First-principles data

HSE06 predicts that Ba$_{3}$Ti$_{2}$O$_{7}$ (Fmm2) has a calculated energy band gap of 3.87 eV.
HSE06 predicts that Ag2GeS3 (Cmc21) has a calculated energy band gap of 1.64 eV. Experiment gives Ag2GeS3 (Cmc21) a band gap of 2.04 eV (powder, UV-vis diffuse reflectance).
r²SCAN+rVV10 gives AgNb2Te4 (C2/m) an E$_{f}$ of -0.44 eV per atom.
r2SCAN predicts that Ta$_{2}$S (C2/m) has a net magnetization of 0.00 μB/atom.
r2SCAN predicts that pyrite-type ZnSe$_{2}$ has a net magnetization of 0.00 μB/atom.
r²SCAN0, of the electrons alone, at long wavelengths gives BaY$_{2}$O$_{4}$ (Pnma) a Δn of 0.024 and a real part of the refractive index of 1.911.
DD-r²SCANH with spin-orbit coupling predicts that In2TeS2 (I41md) has a calculated energy band gap of 2.91 eV.
r2SCAN gives Tm$_{3}$GaN (Pm$\bar{3}$m) a V/N of 19.8 Å^3/atom.
r2SCAN predicts that La3YTi4O14 (R-3m) has an electronic dielectric permittivity ε$_{el}$ (r2SCAN meta-GGA) of 5.54.
r2SCAN gives the (11$\bar{2}$1) Ba$_{3}$Ag$_{3}$Au$_{2}$ surface (P$\bar{6}$2m) a γ$_{surf}$ of 0.49 J m⁻².
r2SCAN predicts that orthorhombic CaTiO$_{3}$ (Pnma) has a phonon thermal conductivity κ$_{ph}$ in the direction where it is highest, from the Boltzmann equation with r2SCAN at 300 K of 3.41 W m-1 K-1.
phonons alone in PBEsol, with the spins held in order, at 300 K gives Fe$_{3}$Al$_{2}$ (Fdd2) a phonon-limited electron MFP at 300 K of 5.4 nm and a ρ$_{ph}$(300 K) of 40.82 μΩ cm.
Boltzmann equation in r²SCAN+U predicts that Sr$_{2}$NiUO$_{6}$ (P2$_{1}$/c) has an off-diagonal share of the phonon thermal conductivity at 300 K in an r2SCAN+U BTE calculation of 13.26 % and a mean relative phonon linewidth at 300 K (BTE, r2SCAN+U) of 3.16 %.
r2SCAN gives the (110) BaPtGaSn$_{2}$ surface (I4mm) a γ$_{surf}$ of 0.86 J m⁻².
AMSET without the carriers' screening of phonons (r²SCAN's bands fitted to HSE06's, with spin-orbit coupling) gives MgCd2Se3 (Imm2) an AMSET electron drift mobility at T = 900 K of 56 cm²/(V s), an AMSET-calculated power factor (PF) at 900 K, maximised over electron concentration of 4.2 μW/(cm K²), a Seebeck coefficient calculated with AMSET at 900 K and an electron concentration of 10¹⁹ cm⁻³ of -217 uV/K, a ZT at optimal n-type doping (T = 900 K, assumed κ$_{L}$) of 0.30, a second-best-axis μ$_{n}$ at 900 K computed with AMSET of 55 cm²/(V s) and a polar optical phonon scattering rate of electrons in the pure crystal at 900 K of 165.4 per ps.
r²SCAN with the coupling to phonons gives CuAl$_{5}$ (Cmcm) (spin-orbit: if heavy) a γ (r2SCAN, with SOC correction if any) of 5.53 mJ/(mol K²).